Computed values

Pt-Cu compound Pt₃Cu (#194) by WC → formation energy per atom -0.06 eV per atom
In3Al3N2As4 (P3m1) by N12 → formation energy per atom -0.06 eV per atom
Li-Y-Pt-Pb compound LiYPtPb (#216) by r2SCAN-L → mean atomic volume 19.8 Å³ per atom
Mg-Ti-Ru compound MgTiRu₂ (#123) by MS-PBEl → density of electronic states g(E) within roughly 0.2 eV on either side of the Fermi level 0.920 states/eV per atom, avg. Fermi velocity v_F 3.947 10⁵ m/s
FeSnF₆ (iron tin fluoride) (#148) by DFT-PBEsol → mean atomic volume 14.2 Å³ per atom; vs lab value: volume 14.09 Å³/atom (diffraction)
InSbSSe₂ (#156), under +1.5% shear between [112̄0] and [11̄00] by DFT (LDA) → lowest zone-centre optic mode frequency (negative when imaginary) 42.08 cm^-1
Pt-Au compound PtAu (#129) by DFT-r2SCAN → electron-phonon resistivity at 300 K 10.1 μΩ-cm; vs lab value: Au0.5Pt0.5 (alloy): resistivity 43.5 μΩ cm (quenched single-phase solid solution, approximate maximum near 50% Au)
SrB2PtO6 (R-3), +3% biaxial strain in the (11-20) plane by DFT-PBEsol → lowest zone-centre optic mode frequency (negative when imaginary) 101.2 cm^-1, one-third of the trace of the high-frequency dielectric tensor 4.519, n_avg (long-wavelength limit, mean over directions) 2.126